Computed values

crystal  space group  case  theory  remark  result  expt.
CdZn4Se5  R3m  -0.75% biaxial strain in the (0001) plane  revM11  doubtful: the k-mesh, or the interpolation on it, may be too coarse  calculated energy gap 7.65 eV  Cd0.2Zn0.8Se (alloy, zincblende, F-43m): band gap 2.37 eV (film, 300 K, spectroscopic ellipsometry)
La₂RhNiB₂N₂  P4̄m2, No. 115  -  PBEsol  -  volume 13.1 Å3/atom  -
HfZrS₃Se  Pm, No. 6  -  r2SCAN+D3(BJ)  -  softest optical mode frequency at q = 0 (negative if unstable) 65.02 1/cm  -
HfZr₃Ga₂  Fmm2, No. 42  -  PBEsol  -  softest optical mode frequency at q = 0 (negative if unstable) 81.73 1/cm; electron-phonon coupling strength λ 0.479; 300 K electron mean free path 3.647 nm  -
Zr₆CN₅  P3̄m1, No. 164  -  HSE06  -  heat of formation -1.73 eV/atom  -
chalcostibite copper antimony disulfide  -  uniaxial strain ∥ [100]: +3%  r²SCAN  -  volume 21.4 Å3/atom  unstrained CuSbS2 (Pnma): volume 20.70 Å³/atom (diffraction)
Rb₂Ga₂SiGe  P6̄m2, No. 187  (0001) in-plane biaxial strain of +3%  SCAN  -  calculated energy gap 0.00 eV  -
AgPt  P4/mmm, No. 123  SL with (m, n) = (1, 1)  optB86b-vdW  -  ρ × λ parallel to the c axis 16.58 10⁻¹⁶ Ω m²  -